First-principles data

crystal  space group  case  theory  remark  result  measured
Al2Si2O7  P21/c  -  DFT (r2SCAN)  -  calculated band gap 5.97 eV  -
PuSb  Fm-3m  -  DFT (LDA)  -  density of states within about 0.2 eV of the Fermi level 4.555 states/eV per atom; mean Fermi velocity 0.618 10⁵ m/s; spin polarisation near the Fermi level 97.54 %; largest spin moment on one atom 4.780 μB  ordered moment = 0.63 μB (for Pu)
InB4P3As2  R3m  -  r²SCAN+rVV10  -  reflectance at 589 nm 30.20 %; refractive index at 589 nm 2.615; extinction coefficient at 589 nm 1.385; refractive index at 193 nm 2.675; extinction coefficient at 193 nm 2.794  -
Al3SbAs2  P-3m1  P3m1 atomic arrangement with 17% mixed pairs  DFT-PBEsol  -  formation energy -0.15 eV per atom  -
ZrTi6C2N5  Cm  uniaxially strained by -3% along [010], zero transverse strain  SOGGA  -  density of states within about 0.4 eV of the Fermi level 0.328 states/eV per atom  -
scheelite LuNbO4  I41/a  -  DFT-PBEsol  -  volume 11.7 Å³ per atom  -
Cs3NbO4  Imm2  +0.75% equibiaxial strain in (001)  Hartree-Fock  -  calculated smallest direct gap 11.96 eV  -
SnCd2S2Se  I4mm  +1.5% equibiaxial strain in (110)  DFT-PBEsol  -  calculated band gap 0.00 eV  -
Li2InGaSe2Te2  C2  -  DFT-PBEsol  -  hole mass (harmonic mean over directions) 0.372 m_e; shear modulus (Hill average) 13.28 GPa; Young's modulus (Hill average) 34.98 GPa; Poisson's ratio (Hill average) 0.317; longitudinal speed of sound in a polycrystal 3.277 km/s  -
FeNi4Zn3  P4/mmm  +2% equibiaxial strain in (001)  PBEsol+SOC  -  density of states within about 0.2 eV of the Fermi level 0.546 states/eV per atom; largest spin moment on one atom 2.652 μB; largest orbital moment on one atom, in size 0.063 μB  -
CaPr2Sc2O7  I4/mmm  -  DFT-PBEsol  -  magnetic moment 0.33 μB per atom  -
C16H24Cl4CuN2  C2  -  r²SCAN+D3(BJ)  doubtful  hole mass (harmonic mean over directions) 7.647 m_e  -
chalcopyrite CuBSe2  -  (001) in-plane biaxial strain of -4.5%, no out-of-plane cell relaxation  DFT-PBEsol  -  hole mass (harmonic mean over directions) 0.369 m_e; median energy of the optical transitions 4.740 eV; energy relative to the unstrained cell 55.45 meV/atom; mean in-plane stress, positive in tension -13.04 GPa  -
C12H6N2O2S2  P21/c  -  HSE06+D3(BJ)  doubtful  hole mass (harmonic mean over directions) 8.886 m_e  -
SO3 (sulfuric anhydride)  P21/c  -  r²SCAN+D3(BJ)  -  onset of strong absorption (10 per μm) 7.177 eV; reflectance at 589 nm 6.660 %; refractive index at 589 nm 1.696; extinction coefficient at 589 nm 0.000; refractive index at 193 nm 2.011; extinction coefficient at 193 nm 0.001  -
IrRhCoCu  P3m1  parallel spin configuration  BEEF-vdW  -  volume 13.4 Å³ per atom  -
MnCuZn6  P4/mmm  +3% equibiaxial strain in (001)  DFT (LDA)  -  magnetic moment 0.35 μB per atom  -
SrMg2P2O8  R-3  -  DFT-PBEsol  -  volume 11.2 Å³ per atom  -
CTe2 (carbon ditelluride)  Pnma  -  mTASK  -  electron effective mass 0.93 electron masses  -
PbRuO3  P21/m  -  HSEsol  -  calculated smallest direct gap 1.303 eV; shear modulus (Hill average) 40.74 GPa; Young's modulus (Hill average) 106.1 GPa; Poisson's ratio (Hill average) 0.302; longitudinal speed of sound in a polycrystal 3.962 km/s; transverse speed of sound in a polycrystal 2.108 km/s  -
bismuthinite (bismuth trisulfide)  -  (100) in-plane biaxial strain of +3%, no out-of-plane cell relaxation  DFT (LDA)  -  electron effective mass 0.41 electron masses  Bi2S3 (Pnma): electron mass = 0.76 m_e (polycrystal, 3.4e+19 carriers per cm³, 295 K)
CdZn4S2Se3  R3m  +1.2% equibiaxial strain in (0001)  hybrid DFT (HSE06)  -  calculated band gap 2.32 eV  -
PtAuF4  C2/m  -  SevenNet-0 (machine-learned potential)  without LO-TO splitting  highest zone-center phonon 567 cm⁻¹  -
BaMgNi5P2  P4/mmm  uniaxial strain ε = +1% along [110]  PBEsol+DMFT  -  calculated band gap 0.00 eV  -